Computed values

Task: estimate the r²SCAN result for La3BiThSbHO3 [Pmm2].
Answer: volume per atom 21.7 Å³ per atom

Q: What does HSE06 give for AlNbO4 [I41md]?
A: The volume per atom is 10.2 Å³ per atom.

Task: estimate the HSEsol result for fergusonite YNbO₄.
Answer: volume per atom 11.9 Å³ per atom
As measured, YNbO4 (C2/c) has a volume of 12.22 Å³/atom (diffraction).

Task: estimate the r²SCAN result for MnPtBe [I4mm, no. 107].
Answer: volume per atom 12.8 Å³ per atom

Task: estimate the r²SCAN result for Pt₂Cu₃ [P6₃/mmc, no. 194].
Answer: volume per atom 13.3 Å³ per atom

Q: What does r²SCAN give for ThRu4B4 [I41/acd]?
A: The volume per atom is 11.9 Å³ per atom.

Q: What does r²SCAN0 give for Ba₂Hg(BO₃)₂ [Aea2, no. 41]?
A: The volume per atom is 17.4 Å³ per atom.

Task: estimate the r²SCAN result for BaLu₂O₄ [Pnma, no. 62].
Answer: volume per atom 14.8 Å³ per atom

Task: estimate the r²SCAN result for Zr₂Nb₃Cd₅ [Amm2, no. 38].
Answer: volume per atom 20.6 Å³ per atom

Task: estimate the r²SCAN result for RhSbTe [P2₁3, no. 198].
Answer: volume per atom 22.4 Å³ per atom

Q: What does r²SCAN give for Au₃Si₄P₄H [Cmc2₁, no. 36]?
A: The volume per atom is 20.4 Å³ per atom.

Task: estimate the r²SCAN result for RbMo₃Te₃ [P6₃/m, no. 176].
Answer: volume per atom 28.7 Å³ per atom

Q: What does r²SCAN+rVV10 give for CdSb2 [Pna21]?
A: The volume per atom is 35.4 Å³ per atom.

Q: What does PBEsol give for Ni₃N [R-3c, no. 167]?
A: The volume per atom is 9.6 Å³ per atom.

Task: estimate the r²SCAN result for Na₆CuIn₇Se₁₄ [R3, no. 146].
Answer: volume per atom 23.9 Å³ per atom

Q: What does r²SCAN give for MnSc₂N₂ [I4/mmm, no. 139]?
A: The volume per atom is 12.3 Å³ per atom.

Q: What does r²SCAN+rVV10 give for SmBi₃ [Pm-3m, no. 221]?
A: The volume per atom is 30.0 Å³ per atom.

Q: What does r²SCAN+rVV10 give for KInBr2 [P21/m]?
A: The volume per atom is 41.4 Å³ per atom.

Task: estimate the HSE06 result for Cu₄Ti₁₁S₂₄ [R-3, no. 148].
Answer: volume per atom 18.7 Å³ per atom

Task: estimate the r²SCAN+rVV10 result for MgBe₂Se₃ [Cc, no. 9].
Answer: volume per atom 19.7 Å³ per atom

Q: What does r²SCAN give for Zr₁₀Co₅Ir₄CuSn₂Bi₈ [P-4, no. 81]?
A: The volume per atom is 20.8 Å³ per atom.

Task: estimate the r²SCAN+rVV10 result for WAs₂Te₂ [R3m, no. 160].
Answer: volume per atom 26.0 Å³ per atom

Task: estimate the r²SCAN result for nickelskutterudite (NiAs3) [Im-3].
Answer: volume per atom 18.1 Å³ per atom

Task: estimate the r²SCAN+rVV10 result for LuCuZn₂Te₄ [R3m, no. 160].
Answer: volume per atom 27.5 Å³ per atom